Simulation summary

With LDA, we obtain for TaS2 [R-3m, No. 166] (remark: without LO-TO splitting) a highest-frequency Γ mode without LO–TO splitting of 384 cm-1. When TaS2 (2H, P63/mmc) is measured, the highest zone-centre phonon is 404 cm⁻¹ (single crystal, 300 K, Raman spectroscopy). Calculations on La2CuZn [R3m, No. 160] with r2SCAN+D3(BJ) (remark: without LO-TO splitting) yield a highest-frequency Γ mode without LO–TO splitting of 190 cm-1. Calculations on La5YAu4Ag2 [I4mm] with PBEsol (remark: without LO-TO splitting) yield a highest-frequency Γ mode without LO–TO splitting of 132 cm-1. Calculations on Ga4NPAs2 [I-4, No. 82] with r2SCAN (remark: without LO-TO splitting) yield a highest-frequency Γ mode without LO–TO splitting of 535 cm-1. With r2SCAN, we obtain for CaGeN [P4/nmm, No. 129] (uniaxial strain ε = +1% along [001]) (remark: without LO-TO splitting) a highest-frequency Γ mode without LO–TO splitting of 733 cm-1. Calculations on Ba2Sr2Cd4Si3Ge [I4mm] with PET-OMAD-S (machine-learned potential) (remark: without LO-TO splitting) yield a highest-frequency Γ mode without LO–TO splitting of 233 cm-1. With PET-MAD-S 1.6 (machine-learned potential), we obtain for NaFeS3 [R-3, No. 148] (+1% equibiaxial strain in (0001)) (remark: doubtful: it relaxed to a cell whose proportions differ from the given one's by over 8%; without LO-TO splitting) a highest-frequency Γ mode without LO–TO splitting of 393 cm-1. Calculations on BaCa3Se4 [P4/mmm, No. 123] with SG4 (remark: without LO-TO splitting) yield a highest-frequency Γ mode without LO–TO splitting of 227 cm-1. Calculations on bismuthinite (Bi2S3) [Pnma] (+1.2% shear strain between [010] and [100]) with r2SCAN+D3(BJ) (remark: without LO-TO splitting) yield a highest-frequency Γ mode without LO–TO splitting of 307 cm-1. Calculations on Ge2STeSe2 [Cm, No. 8] (fixed Si2STeSe2 cell) with r2SCAN+D3(BJ) (remark: without LO-TO splitting) yield a highest-frequency Γ mode without LO–TO splitting of 412 cm-1. Calculations on MgTiCuZn [F-43m, No. 216] with HSE06 (remark: without LO-TO splitting) yield a highest-frequency Γ mode without LO–TO splitting of 286 cm-1. Calculations on Nb3Se2Te4 [P3m1, No. 156] (4 GPa) with rVV10 (remark: without LO-TO splitting) yield a highest-frequency Γ mode without LO–TO splitting of 279 cm-1. Calculations on Al4N3P [P-43m, No. 215] (+0.75% equibiaxial strain in (001)) with PBEsol (remark: without LO-TO splitting) yield a highest-frequency Γ mode without LO–TO splitting of 576 cm-1. With PET-OMat-S (machine-learned potential), we obtain for TaPt2Al [P4/mmm, No. 123] (remark: without LO-TO splitting) a highest-frequency Γ mode without LO–TO splitting of 298 cm-1. Calculations on Cu3AlS4 [I-42m, No. 121] (uniaxial strain ε = +1.5% along [001]) with r2SCAN (remark: without LO-TO splitting) yield a highest-frequency Γ mode without LO–TO splitting of 428 cm-1. With SevenNet-0 (machine-learned potential), we obtain for HfZr2TiN2 [Amm2, No. 38] (remark: without LO-TO splitting) a highest-frequency Γ mode without LO–TO splitting of 513 cm-1.